Calculated properties

formula, symmetry, case, experimental value, theory, remark, result
hexagonal La2Pd2SnAs, #187, at 2 GPa, -, DFT (r2SCAN), -, lattice constant a 4.476 Å; lattice constant c 8.233 Å; density 7.953 g/cm³; mean distance to the nearest neighbour 2.799 Å; mean distance from the Sn site to its 3 nearest neighbours 2.584 Å
α-WC, -, +1.6% uniaxial strain along [0001], "unstrained WC (P-6m2): density 15.6 g/cm³ (298 K); unstrained WC (hP2, P-6m2): a = 2.91 Å", DFT (r2SCAN), -, lattice constant a 2.904 Å; lattice constant c 2.881 Å; density 15.45 g/cm³; mean distance to the nearest neighbour 2.211 Å; shortest distance from W to its first shell of neighbours 2.211 Å; longest distance from W to its first shell of neighbours 2.211 Å
cubic MnFeNiGa, #216, at 5 GPa, MnFeNiGa (F-43m) at ambient pressure: a = 5.799 Å (powder X-ray diffraction), DFT (r2SCAN), -, lattice constant a 5.669 Å; density 8.722 g/cm³; mean distance to the nearest neighbour 2.455 Å; shortest distance from Mn to its first shell of neighbours 2.455 Å; longest distance from Mn to its first shell of neighbours 2.455 Å; change in volume -2.565 %
cubic MgHfRhGa, #216, -, -, DFT (r2SCAN), -, lattice constant a 6.442 Å; density 9.328 g/cm³; mean distance to the nearest neighbour 2.789 Å
tetragonal AlGaSe5, #82, at 0.5 GPa, -, DFT (r2SCAN), -, lattice constant a 7.352 Å; lattice constant c 6.410 Å; density 4.711 g/cm³; mean distance to the nearest neighbour 2.455 Å; shortest distance from Al to its first shell of neighbours 2.417 Å; longest distance from Al to its first shell of neighbours 2.417 Å
tetragonal BaMgZnGa2, #119, -1% uniaxial strain along [110], -, DFT (r2SCAN), -, lattice constant a 4.559 Å; lattice constant c 11.35 Å; density 5.157 g/cm³; mean distance to the nearest neighbour 2.842 Å; shortest distance from Ga to its first shell of neighbours 2.631 Å; longest distance from Ga to its first shell of neighbours 2.741 Å
monoclinic Zn2SnTe2Se2, #3, at 6 GPa, -, DFT (r2SCAN), -, lattice constant a 5.678 Å; lattice constant b 5.570 Å; lattice constant c 5.685 Å; density 6.121 g/cm³; mean distance to the nearest neighbour 2.478 Å; shortest distance from Se to its first shell of neighbours 2.419 Å
tetragonal B2PAs, #122, -, -, DFT (r2SCAN), -, lattice constant a 4.659 Å; lattice constant c 9.302 Å; density 4.196 g/cm³; mean distance to the nearest neighbour 1.992 Å
CoPtNi2N, P4/mmm, -, -, DFT (PBEsol), not the ground state, lattice constant a 3.789 Å; lattice constant c 3.673 Å; density 12.14 g/cm³; mean distance to the nearest neighbour 2.020 Å
tetragonal PtNi2Si2, #127, -, -, DFT (r2SCAN), -, lattice constant a 6.461 Å; lattice constant c 2.895 Å; density 10.13 g/cm³; mean distance to the nearest neighbour 2.374 Å
B1 CdSe, -, -, "CdSe (cadmoselite, wurtzite type, P63mc): density 5.66 g/cm³ (X-ray density)", DFT (r2SCAN), -, lattice constant a 5.686 Å; density 6.917 g/cm³; mean distance to the nearest neighbour 2.843 Å; shortest distance from Se to its first shell of neighbours 2.843 Å; longest distance from Se to its first shell of neighbours 2.843 Å
monoclinic ScO2, #12, +3% uniaxial strain along [100], -, hybrid DFT (HSE06), -, lattice constant a 6.749 Å; lattice constant b 3.333 Å; lattice constant c 5.682 Å; density 4.016 g/cm³; mean distance to the nearest neighbour 1.871 Å; shortest distance from O to its first shell of neighbours 1.427 Å
chalcopyrite AgAlS2, -, -, "a = 5.707, c = 10.28 Å (chalcopyrite, 298 K), density 3.94 g/cm³ (chalcopyrite)", DFT (r2SCAN), -, lattice constant a 5.730 Å; lattice constant c 10.35 Å; density 3.891 g/cm³; mean distance to the nearest neighbour 2.336 Å; shortest distance from Al to its first shell of neighbours 2.259 Å; longest distance from Al to its first shell of neighbours 2.259 Å
orthorhombic SnGe9, #44, -, -, DFT (r2SCAN), -, lattice constant a 4.076 Å; lattice constant b 20.39 Å; lattice constant c 5.767 Å; density 5.350 g/cm³; mean distance to the nearest neighbour 2.474 Å; mean distance from Ge to its 4 nearest neighbours 2.486 Å
tetragonal LuScTi4Co6, #139, at 5 GPa, -, DFT (r2SCAN), -, lattice constant a 4.254 Å; lattice constant c 18.41 Å; density 7.625 g/cm³; mean distance to the nearest neighbour 2.566 Å; shortest distance from Co to its first shell of neighbours 2.506 Å; longest distance from Co to its first shell of neighbours 3.008 Å
cubic MgScCu2, #225, -, -, DFT (r2SCAN), -, lattice constant a 6.348 Å; density 5.099 g/cm³; mean distance to the nearest neighbour 2.749 Å; shortest distance from Cu to its first shell of neighbours 2.749 Å; longest distance from Cu to its first shell of neighbours 2.749 Å